{"compound": "WMoS2Se2", "space_group": "Pm", "system": "sheet, 2 layers", "method": "PBE+D3(BJ)", "theoretical minimum direct band gap [eV]": 1.399, "experiment": "WMoS2Se2 (alloy, P63/mmc): optical gap = 1.74 eV (nanostructure, UV-Vis absorbance)"}
{"compound": "cubic ZrN", "system": "point defect V_Zr[0], 54-atom cell", "method": "DFT-PBE", "average DOS within approximately ±0.4 eV of the Fermi level [states/eV per atom]": 0.289}
{"compound": "NiAsP", "space_group": "#29", "method": "MACE-MPA-0 (machine-learned potential)", "volume [Å3/atom]": 14.9}
{"compound": "zinc-blende AlP", "method": "SevenNet-l3i5 (machine-learned potential)", "bulk modulus [GPa]": 86, "experiment": "bulk modulus = 95 GPa"}
{"compound": "CsCl-type TlI(110) surface", "space_group": "#221", "system": "11.9 Å film", "method": "DFT-r2SCAN", "average nearest-neighbor distance ⟨d_NN⟩ [angstrom]": 3.525, "vertical distance between the film's topmost and bottommost nuclei [angstrom]": 8.957, "shortest interatomic distance [angstrom]": 3.499}
{"compound": "Sb4SeSTe4", "space_group": "#6", "method": "PET-MAD-S 1.6 (machine-learned potential)", "formation enthalpy [eV per atom]": -0.16}
{"compound": "WHfC(11-20) surface", "space_group": "#156", "system": "7.7 Å film", "method": "PW91", "average DOS within approximately ±0.2 eV of the Fermi level [states/eV per atom]": 0.680}
{"compound": "zinc-blende BP(110) surface", "system": "9.6 Å film", "method": "DFT-PBE", "ionization energy [eV]": 5.59}
{"compound": "Sn2Si4C3Ge3", "space_group": "#25", "system": "point defect C_Sn[0], 24-atom cell", "method": "DFT-PBEsol", "mean radial displacement of the defect's first coordination shell (positive outward) [angstrom]": -0.552, "maximum displacement of a host atom from its unrelaxed position [angstrom]": 0.561}
{"compound": "TaSiC2", "space_group": "P63mc", "system": "neutral Si interstitial, 32-atom cell, from the pure elements", "method": "revPBE", "remark": "doubtful: it includes the strain energy of another functional's geometry", "E_f [eV]": 2.59}
{"compound": "Ga2S3(11-20) surface", "space_group": "#148", "system": "9.3 Å film", "method": "DFT-PBEsol", "remark": "doubtful: it includes the strain energy of another functional's geometry", "surface energy [J/m²]": 0.22}
{"compound": "TiHfS4", "space_group": "#164", "system": "point defect Sb_Hf, 25% Sb", "method": "DFT-HSE06", "remark": "doubtful: the step to a band edge, which was taken from another method's bands, may not hold here", "theoretical E_gap (HOMO-LUMO) [eV]": 0.000}
{"compound": "Na2BaS2(11-20) surface", "space_group": "#164", "system": "6.8 Å film", "method": "DFT-PBE", "remark": "doubtful: it includes the strain energy of another functional's geometry", "surface energy [J/m²]": 0.55}
{"compound": "NbGeCSi(11-20) surface", "space_group": "#156", "system": "3.7 Å film", "method": "PW91", "electron work function [eV]": 3.51}
{"compound": "NbLiF6", "space_group": "#148", "system": "point defect Ta_Nb, 1 in 4", "method": "DFT-PBEsol", "remark": "doubtful", "cell length a [angstrom]": 5.508, "change in cell volume per atom [%]": 0.229}
{"compound": "Rh2FeSb(100) surface", "space_group": "#139", "system": "4.0 Å film", "method": "DFT-PBE", "surface energy [J/m²]": 1.46}
{"compound": "half-Heusler SnNiHf", "space_group": "#216", "system": "point defect Sb_Sn, 1 in 8", "method": "DFT-PBE", "theoretical largest spacing between adjacent energy levels near the Fermi level [eV]": 0.443, "theoretical E_gap (HOMO-LUMO) [eV]": 0.000, "experiment": "SnNiHf (F-43m): band gap = 0.49 eV (roughly, above 200 K, from the activation of conduction, on a single crystal)"}
{"compound": "Li2TaNbO6", "space_group": "R-3", "system": "Hf substituting for Ta, 1 in 4", "method": "DFT-PBEsol", "remark": "doubtful", "substitutional energy [eV]": 1.04}
{"compound": "rock-salt NaBr", "space_group": "Fm-3m", "system": "(001) surface, 8.9 Å film", "method": "PBE+D3", "theoretical minimum direct band gap [eV]": 4.313, "experiment": "bulk NaBr (Fm-3m): band gap = 7.4 eV"}
{"compound": "Zr2Hf3N5", "space_group": "#71", "system": "point defect C_N (site 3 of 3), 20% C", "method": "AM05", "average DOS within approximately ±0.4 eV of the Fermi level [states/eV per atom]": 0.291}
{"compound": "KTlI2", "space_group": "P4/mmm", "system": "(110) surface, 15.3 Å film", "method": "DFT-PBE", "surface energy [J/m²]": 0.10}
{"compound": "SnGeS2", "space_group": "P21/m", "method": "rev-vdW-DF2", "remark": "doubtful", "m_e* [m₀]": 0.24}
{"compound": "SrCaC2H4O6Cl2", "space_group": "#8", "method": "DFT-PBEsol", "crystal density [g/cc]": 2.728, "average nearest-neighbor distance ⟨d_NN⟩ [angstrom]": 1.421, "cell length a [angstrom]": 9.946, "b-axis length [angstrom]": 7.377, "unit-cell parameter c [angstrom]": 7.059, "conventional unit-cell parameter β [deg]": 130.7}
{"compound": "Bi-I(0001) surface", "system": "7.7 Å film", "method": "DFT (LDA)", "average nearest-neighbor distance ⟨d_NN⟩ [angstrom]": 3.048, "vertical distance between the film's topmost and bottommost nuclei [angstrom]": 5.493, "shortest interatomic distance [angstrom]": 3.048}